DFT results

When CsCu2Si (space group P63/mmc, #194) is calculated with r2SCAN+rVV10, the average volume per atom is 23.8 Å³/atom. When sodium trithiophosphate (space group R3m, #160) is calculated with DFT-r2SCAN, the average volume per atom is 19.2 Å³/atom. When Na3POS3 (Cmc21) is measured, the volume is 20.36 Å³/atom (diffraction). We ran r2SCAN+rVV10 on InAlS3 (space group Pnma, #62) and found that its average volume per atom is 22.8 Å³/atom. When Sr5La7Cu12O36 (space group P-42m, #111) is calculated with DFT-r2SCAN, the average volume per atom is 11.3 Å³/atom. When PbCuBr3 (space group Cmcm, #63) is calculated with r2SCAN+rVV10, the average volume per atom is 27.1 Å³/atom. When NbSeS (space group P-3m1, #164) is calculated with DFT-PBE, the average volume per atom is 23.4 Å³/atom. We ran DFT-r2SCAN on SrCdZnF6 (space group Aea2, #41) and found that its average volume per atom is 13.6 Å³/atom. When TmRhSi3 (space group P4/nmm, #129) is calculated with DFT-r2SCAN, the average volume per atom is 16.5 Å³/atom.